{"formula": "triclinic Ge6 S1 Te5", "sg": "#1", "case": "C at the Ge position (C_Ge) (site 4 of 6), 1 in 12", "xc": "DFT-LDA", "computed HOMO-LUMO energy gap ΔE_HL [eV]": 0.120}
{"formula": "AgIn", "sg": "P3m1", "case": "(11-20) surface, 6.2 Å film", "xc": "rSCAN", "remark": "doubtful", "electron work function [eV]": 4.38}
{"formula": "Al1 Ga1 N2", "case": "thin (11-20)-oriented layer, about 8 Å thick", "xc": "DFT-LDA", "valence band maximum below the vacuum level [eV]": 6.04}
{"formula": "VGe3", "sg": "Pm-3n", "case": "neutral V-on-Ge antisite, 32-atom cell", "xc": "DFT (PBE)", "remark": "doubtful", "DOS within ~0.4 eV of E_F [states/eV per atom]": 0.691, "DOS spin polarization near E_F [%]": -2.57, "net magnetic moment of the simulation cell (spin only) [μ_B]": 10.76, "maximum spin magnetic moment on a single atom [μ_B]": 1.460}
{"formula": "LaAgAl3", "sg": "I4mm", "case": "(100) surface, 6.6 Å film", "xc": "r²SCAN+SOC", "DOS within ~0.2 eV of E_F [states/eV per atom]": 0.493}
{"formula": "trigonal Ir1 Ru1(0001) surface", "sg": "#164", "case": "8.6 Å film", "xc": "DFT (PBE)", "electron work function [eV]": 5.25}
{"formula": "LaB6", "sg": "Pm-3m", "case": "Zr substituting for La, 1 in 4", "xc": "DFT (PBE)", "DOS within ~0.4 eV of E_F [states/eV per atom]": 0.136}
{"formula": "tetragonal Ga1 Sb1(100) surface", "sg": "#119", "case": "5.4 Å film", "xc": "DFT (PBEsol)", "remark": "doubtful", "DOS within ~0.2 eV of E_F [states/eV per atom]": 0.357}
{"formula": "CuAu-ordered InGaP2", "sg": "#115", "xc": "DFT (PBEsol)", "cell volume per atom [Å3/atom]": 22.6}
{"formula": "rhombohedral Ga1 In1 Se2", "sg": "#160", "xc": "PBEsol+D3(BJ)", "remark": "doubtful: the gap is so narrow that the bands may be inverted", "electron effective mass m* [mₑ]": 0.06}
{"formula": "orthorhombic Hf1 N3 Ti1 V1(010) surface", "sg": "#44", "case": "6.5 Å film", "xc": "r2SCAN meta-GGA", "remark": "doubtful", "electron work function [eV]": 2.76}
{"formula": "cubic Cl4 Cs1 K3", "sg": "#221", "xc": "rSCAN", "remark": "doubtful: it includes the strain energy of another functional's geometry", "alloy formation enthalpy from the Fm-3m parent compounds KCl and CsCl [meV atom⁻¹]": 42.55}
{"formula": "WZ InP(10-10) surface", "case": "7.3 Å film", "xc": "DFT (PBEsol)", "CBM depth below vacuum [eV]": 3.98, "measured": "InP (cubic, F-43m): electron affinity = 4.4 eV"}
{"formula": "tetragonal O4 Si1 Th1", "sg": "#141", "case": "La at the Th position (La_Th), 1 in 8", "xc": "DFT (PBEsol)", "substitution energy [eV]": 3.63}
{"formula": "orthorhombic ZnSiN2", "sg": "#33", "case": "Ga at the Si position (Ga_Si), 1 in 8", "xc": "r2SCAN meta-GGA", "computed maximum gap around the Fermi energy [eV]": 3.499, "computed HOMO-LUMO energy gap ΔE_HL [eV]": 0.000}
{"formula": "tetragonal Cl2 Mg1", "sg": "#136", "case": "neutral native Mg interstitial (Mg_i), under -1% of biaxial strain in the (001) plane, 24-atom cell", "xc": "HSE06@PBE", "computed maximum gap around the Fermi energy [eV]": 3.030, "computed HOMO-LUMO energy gap ΔE_HL [eV]": 2.533, "measured": "undoped Cl2 Mg1 (R-3m): band gap = 9.2 eV"}
{"formula": "trigonal Mg1 O2 Zn1(11-20) surface", "sg": "#156", "case": "9.8 Å film", "xc": "r2SCAN meta-GGA", "CBM depth below vacuum [eV]": 3.36}
{"formula": "trigonal Ge3 Si1(11-20) surface", "sg": "#156", "case": "11.8 Å film, hydrogen-capped", "xc": "HSE06 hybrid DFT", "valence band maximum below the vacuum level [eV]": 4.79}
{"formula": "trigonal Ga3 In1 Se4", "sg": "#156", "xc": "HSE06 hybrid DFT", "computed maximum gap around the Fermi energy [eV]": 1.375, "computed HOMO-LUMO energy gap ΔE_HL [eV]": 1.375}
{"formula": "rock-salt RbBr(001) surface", "sg": "#225", "case": "10.2 Å film", "xc": "DFT (PBE)", "γ_surf [J/m2]": 0.09}
{"formula": "HfZrO4", "sg": "P21/m", "case": "(010) surface, 3.6 Å film", "xc": "MACE-MPA-0+D3(BJ) (machine-learned potential)", "γ_surf [J/m2]": 1.16}
{"formula": "paraguanajuatite (Bi2Se3)", "case": "nanosheet, 2 layers", "xc": "HSE06@PBE", "computed band gap E_g [eV]": 1.00, "measured": "Bi2Se3 (tetradymite-type, 6 quintuple layers, R-3m): optical gap = 0.5 eV (few layers, film, 6 layers, optical absorption)"}
{"formula": "gray Se", "case": "neutral Se vacancy (V_Se), under +3% of biaxial strain in the (0001) plane, 27-atom cell, from the pure elements", "xc": "DFT-LDA", "remark": "doubtful: it includes the strain energy of another functional's geometry", "formation energy [eV]": 1.57}
{"formula": "orthorhombic Hf1 O8 Ti3", "sg": "#21", "case": "neutral Ti-site vacancy (V_Ti) (site 1 of 2), 36-atom cell", "xc": "DFT (PBEsol)", "computed maximum gap around the Fermi energy [eV]": 2.158, "computed HOMO-LUMO energy gap ΔE_HL [eV]": 0.000}
{"formula": "tetragonal As2 Fe2 Sr1(101) surface", "sg": "#139", "case": "3.8 Å film", "xc": "DFT (PBE)", "remark": "doubtful", "γ_surf [J/m2]": 1.10}
{"formula": "PtNi3GeSi3", "sg": "Pm", "xc": "WC", "remark": "doubtful: it includes the strain energy of another functional's geometry", "formation energy per atom [eV per atom]": -0.53}
{"formula": "tetragonal Al2 Cu1 Mn1(110) surface", "sg": "#123", "case": "4.0 Å film", "xc": "DFT-LDA", "electron work function [eV]": 4.60}
{"formula": "monoclinic Al3 As1 Ga2 P4", "sg": "#8", "case": "Pb at the Al position (Pb_Al) (site 2 of 3), 1 in 9", "xc": "DFT-LDA", "computed maximum gap around the Fermi energy [eV]": 0.520, "computed HOMO-LUMO energy gap ΔE_HL [eV]": 0.000}
{"formula": "PtAs2", "sg": "Pa-3", "case": "Co substituting for Pt, 1 in 8", "xc": "MACE-MPA-0+D3(BJ) (machine-learned potential)", "substitution energy [eV]": 1.09}
{"formula": "monoclinic S1 Se1 Zr1", "sg": "#12", "case": "nanosheet, 2 layers", "xc": "rev-vdW-DF2", "energy of cleavage [J/m2]": 0.33}
{"formula": "trigonal Ga3 Li1 Na2 S3 Se3", "sg": "#157", "xc": "r²SCAN+D4", "remark": "doubtful: it includes the strain energy of another functional's geometry", "alloy formation enthalpy from the P3m1 parent compounds LiGaSSe and NaGaSSe [meV atom⁻¹]": 10.51}
{"formula": "tetragonal Bi2 O2 S1(100) surface", "sg": "#139", "case": "3.8 Å film", "xc": "SCAN", "valence band maximum below the vacuum level [eV]": 5.22}